First-principles data

crystal & space group & system & method & remark & result & measured \\
\hline
Sr3GeO & Pnma & - & PBE0 & - & calculated least direct gap 1.31 eV; calculated band gap with spin-orbit coupling 1.26 eV; density 4.52 g/cm³; energy above competing phases -13 meV/atom & - \\
cubic Ni$_{2}$InO$_{4}$ & Fd-3m, cubic & - & DFT (r2SCAN) & - & width of the clear window above the lowest plasmon 0.22 eV; width of the hyperbolic range of photon energy 0.00 eV; chroma C* 15; lightness L* 44; redness a* 5; yellowness b* -14 & - \\
trigonal PbSi$_{3}$O$_{8}$ & P3$_{2}$21, trigonal & - & hybrid DFT (HSE06) & - & volume 14.4 Å³ per atom & - \\
Cr3Si-type Mo$_{3}$Os (211) & - & - & DFT (r2SCAN) & - & surface energy 3.20 J/m² & - \\
monoclinic ZnNiF$_{5}$ & C2/c, monoclinic & - & r2SCAN+U & - & net moment 0.00 μB per atom & - \\
tetragonal BaPd$_{2}$InSn & P4/nmm, tetragonal & temperature: 300 & PET-MAD, anharmonic (SCPH), static frequency at 300 K, on a structure that the potential relaxed and DFT didn't & - & static frequency of the lowest optical mode at Γ at 300 K by SCPH in a learned potential 25 cm⁻¹ & - \\
orthorhombic GaTiTaO$_{6}$ & Pna2$_{1}$, orthorhombic & - & DFT (r2SCAN) & - & bulk modulus 217 GPa & - \\
orthorhombic NbOsB (210) & Pbam, orthorhombic & - & DFT (r2SCAN) & - & work function 4.39 eV & - \\
orthorhombic CaSnO$_{3}$ & Pnma, orthorhombic & - & DFT (r2SCAN) & - & calculated least direct gap 3.37 eV & - \\
stannite Cu$_{2}$ZnSiTe$_{4}$ & - & - & r2SCAN+rVV10 & - & density 5.80 g/cm³; cohesive energy 3.30 eV/atom & density 5.77 g/cm³ (stannite, 300 K, X-ray) \\
cubic MgZrF$_{6}$ & Fm-3m, cubic & - & DFT (r2SCAN) & - & energy of formation -3.99 eV per atom & - \\
galena (PbS) & Fm-3m & - & r2SCAN+rVV10 & - & density 7.58 g/cm³; cohesive energy 3.76 eV/atom & density 7500 kg/m³, or 7.5 g/cm³ (cubic, 299 K), cohesive energy 135.9 kcal/mol (NaCl type) \\
monoclinic La$_{2}$BC (51-2) & C2/m, monoclinic & - & DFT (r2SCAN) & - & surface energy 0.77 J/m² & - \\
tetragonal Ta$_{3}$Si$_{2}$ (221) & P4/mbm, tetragonal & - & r2SCAN+rVV10 & - & work function 4.40 eV & - \\
cubic CaO & Pm-3m, cubic & - & r2SCAN+rVV10 & - & density 3.85 g/cm³; energy above competing phases 463 meV/atom; cohesive energy 5.35 eV/atom & CaO (Fm-3m): cohesive energy 5.47 eV per atom (with the zero-point motion left in, extrapolated to 0 K, from enthalpies of formation and atomisation); CaO (cubic, Fm-3m): density 3.34 g/cm³ (298 K) \\
CaCu5-type LaNi$_{5}$ (11-21) & - & - & DFT (r2SCAN) & - & surface energy 1.81 J/m² & - \\
rhombohedral VCo$_{2}$Ni & R-3m, rhombohedral & - & DFT (r2SCAN) & - & energy of formation -0.11 eV per atom & - \\
double perovskite Sr$_{2}$NdBiO$_{6}$ & - & - & hybrid DFT (HSE06) & 4f levels left out & calculated least direct gap 4.06 eV & - \\
orthorhombic Ba$_{2}$MnS$_{3}$ & Pnma, orthorhombic & - & r2SCAN+rVV10 & without scattering by spins & lattice thermal conductivity along a at 300 K by the Boltzmann equation in r2SCAN 2.20 W/(m K); lattice thermal conductivity along b at 300 K by the Boltzmann equation in r2SCAN 3.33 W/(m K); lattice thermal conductivity along c at 300 K by the Boltzmann equation in r2SCAN 1.90 W/(m K); mean lattice thermal conductivity with one isotope of each element at 300 K by the Boltzmann equation in r2SCAN 2.49 W/(m K); lattice thermal conductivity in its best direction at 300 K by the Boltzmann equation in r2SCAN 3.33 W/(m K) & - \\
hexagonal SrGa$_{12}$O$_{19}$ (10-10) & P6$_{3}$mc, hexagonal & - & DFT (r2SCAN) & - & surface energy 1.72 J/m² & - \\
hexagonal HfSe & P-6m2, hexagonal & - & DFT (r2SCAN) & - & transmittance of daylight through a film 10 nm thick 26 %; plasmonic quality −ε1/ε2 at 633 nm 0.00; reflectance at 633 nm 49 %; contrast of the reflectance between polarisations at 633 nm 5 points; mean ε2 of the transitions between bands from 800 to 2500 nm 16.1; mean absorption of a small sphere in water from 700 to 1350 nm 3.22 μm² per μm³ & - \\
triclinic AgFeV$_{2}$O$_{7}$ & P-1, triclinic & - & DFT (r2SCAN) & - & volume 12.8 Å³ per atom & volume 12.93 Å³/atom (293 K, diffraction) \\
scheelite-type CaMoO4 & I41/a & - & DFT (r2SCAN) & - & lattice thermal conductivity in its best direction at 300 K by the Boltzmann equation in r2SCAN 3.60 W/(m K); rise in the lattice thermal conductivity in r2SCAN at 300 K with one isotope of each element 1.04 % & - \\
Sc3Ni4Ge2Si2 & Immm & - & DFT (r2SCAN) & - & shear modulus 96 GPa; Young's modulus 236 GPa & - \\